Computed values

## tetragonal SnCs2Cl4I2 (I4/mmm)
PBEsol results
hole mass (harmonic mean over directions): 1.049 m_e
shear modulus (Hill average): 5.31 GPa
Young's modulus (Hill average): 13.75 GPa
elastic constant C11: 20.53 GPa
elastic constant C12: 7.29 GPa

## orthorhombic Mo3WS2Te6 (Imm2)
r2SCAN+rVV10 results
remark: doubtful: two programs disagree under rev-vdW-DF2
hole mass (harmonic mean over directions): 0.748 m_e

## C4O6 (P21/c)
r2SCAN+D3(BJ) results
remark: doubtful
hole mass (harmonic mean over directions): 5.020 m_e

## monoclinic Cd3SbI3 (Pm)
r2SCAN results
hole mass (harmonic mean over directions): 0.257 m_e

## tetragonal Be3Cd2Te5 (I-4m2)
MS0 results
hole mass (harmonic mean over directions): 0.295 m_e

## cubic LiRb2NF6 (Fm-3m)
HSE06 results
remark: doubtful
hole mass (harmonic mean over directions): 3.045 m_e

## monoclinic H8NC3Cl (P2_1/c)
PBEsol+D3 results
hole mass (harmonic mean over directions): 3.693 m_e

## alpha-Mg2C3, at 6 GPa
PBEsol results
hole mass (harmonic mean over directions): 1.194 m_e
median energy of the optical transitions: 4.694 eV

## trigonal TiSrP2O8 (P-3m1)
HSE06 results
remark: doubtful
hole mass (harmonic mean over directions): 1.855 m_e

## orthorhombic BrF5 (Cmc2_1)
GLLB-SC results
remark: doubtful
hole mass (harmonic mean over directions): 2.579 m_e

## triclinic NaC9H7O7 (P-1), -1.5% uniaxial strain along [001]
PBEsol results
remark: doubtful
hole mass (harmonic mean over directions): 2.656 m_e

## rhombohedral InSiP (R3m)
PBEsol results
hole mass (harmonic mean over directions): 0.206 m_e
shear modulus (Hill average): 39.29 GPa
Young's modulus (Hill average): 99.83 GPa
elastic constant C11: 126.5 GPa
elastic constant C12: 47.19 GPa

## post-aragonite CaCO3, at 8 GPa
r2SCAN results
hole mass (harmonic mean over directions): 1.345 m_e

## monoclinic C4H3N3 (Pc)
HSE06+D3 results
remark: doubtful
hole mass (harmonic mean over directions): 6.672 m_e

## C8H6S2 (P21/c), -0.75% uniaxial strain along [001]
SCAN results
hole mass (harmonic mean over directions): 5.191 m_e

## rhombohedral SnSi5C6 (R3), -3% uniaxial strain along [0001]
WC results
hole mass (harmonic mean over directions): 0.747 m_e

## rhombohedral MgRbK3P2 (R3m)
r2SCAN results
hole mass (harmonic mean over directions): 2.586 m_e

## tetragonal Be3Cd2O5 (I-4m2)
revTPSS results
remark: doubtful
hole mass (harmonic mean over directions): 0.696 m_e

## tetragonal Sc2Sr2O5 (P4/mmm)
SCAN+rVV10 results
hole mass (harmonic mean over directions): 1.162 m_e

## C8H8I4 (P21/c), on the lattice of C8H8Br4
rVV10 results
hole mass (harmonic mean over directions): 0.984 m_e

## orthorhombic Ga2O2ClBr (Pmm2)
SCAN+rVV10 results
remark: doubtful
hole mass (harmonic mean over directions): 1.280 m_e

## KLaSn2O6 (P4/mmm), +1.2% uniaxial strain along [100]
SCAN results
remark: doubtful
hole mass (harmonic mean over directions): 1.955 m_e

## rhombohedral SnSi5 (R32)
GAM results
hole mass (harmonic mean over directions): 0.247 m_e
shear modulus (Hill average): 57.94 GPa
Young's modulus (Hill average): 140.2 GPa
elastic constant C11: 167.6 GPa
elastic constant C12: 44.82 GPa

## tetragonal Bi2O2Se (I4/mmm), +0.75% uniaxial strain along [100]
OFR2 results
hole mass (harmonic mean over directions): 0.516 m_e
measured: unstrained Bi2O2Se (I4/mmm): hole mass = 0.3 m_e (single crystal, transverse, ARPES)

## C10H10O4Te2 (P-1)
rVV10 results
hole mass (harmonic mean over directions): 1.140 m_e

## orthorhombic MoCa2SrN4 (Pmn2_1), at 2 GPa
PBEsol results
remark: doubtful
hole mass (harmonic mean over directions): 1.872 m_e

## post-perovskite MgGeO3
PBEsol results
hole mass (harmonic mean over directions): 1.690 m_e

## tetragonal MoBaO4 (I4_1/a), at 16 GPa
PBEsol results
remark: doubtful
hole mass (harmonic mean over directions): 2.593 m_e

## monoclinic Cd2Ag3LiGe2S4Se4 (C2)
r2SCAN results
hole mass (harmonic mean over directions): 0.429 m_e

## monoclinic CAsF5N2OS2 (P2_1/c)
rVV10 results
remark: doubtful: two programs disagree under rVV10
hole mass (harmonic mean over directions): 8.976 m_e

## LN-type SnZnO3, +1.2% uniaxial strain along [1-100]
PBEsol results
hole mass (harmonic mean over directions): 2.416 m_e
energy relative to the unstrained cell: 1.027 meV/atom
uniaxial stress, positive in tension: 2.588 GPa

## Na2HgBr4 (Cmmm)
r2SCAN results
remark: doubtful
hole mass (harmonic mean over directions): 1.642 m_e